Formula & Space group & System & Functional & Remark & Volume [Å³ per atom] & experiment \\
\hline
HfV$_2$N & P4/nmm & - & r2SCAN & - & 12.7 & - \\
BeZnI$_2$Br$_2$ & C2 & - & rVV10 & - & 32.4 & - \\
TiRuAl2 & F-43m & - & PBEsol & - & 14.1 & - \\
Sc$_3$In$_3$AlN$_7$ & R3m & - & MACE-MPA-0 (machine-learned potential) & - & 11.7 & - \\
Ge$_4$Si$_3$C & Pm & - & PBEsol & - & 18.5 & - \\
Au$_2$SnTe$_3$ & Cmc2$_1$ & - & r²SCAN+rVV10 & doubtful: the cells may differ in a second way, such as a distortion that only some of them made, so their differences needn't come from the stated change & 32.0 & - \\
cubic trivanadium silicide & - & +1.6% strain applied along the [111] axis & rev-vdW-DF2 & - & 12.9 & unstrained V3Si (Pm-3n): volume = 13.24 Å³/atom (diffraction) \\
MnCo$_2$Pb & Fm-3m & - & PBEsol & - & 13.5 & - \\
V$_2$W$_2$CN$_3$ & Pmm2 & - & HSE03 & - & 9.3 & - \\
LiGaF$_4$ & Cmmm & - & r2SCAN & - & 10.4 & - \\
CdI2-type silicon disulfide & - & +2.25% strain applied along the [11-20] axis & optB88-vdW & - & 19.1 & unstrained SiS2 (I-42d): volume = 21.34 Å³/atom (diffraction) \\
Ga$_2$AlN$_2$P & P3m1 & - & OFR2 & - & 13.8 & - \\
AuAg & P-3m1 & - & PBEsol & - & 16.8 & - \\
MoPd3 & Pmm2 & - & r²SCAN+rVV10 & - & 14.7 & - \\
AuGeAs$_2$ & C2/m & - & r²SCAN+SOC & - & 20.1 & - \\
KAg$_2$SbSe$_4$ & I-42m & under biaxial strain of -1% in the (100) plane & HISS & - & 29.1 & - \\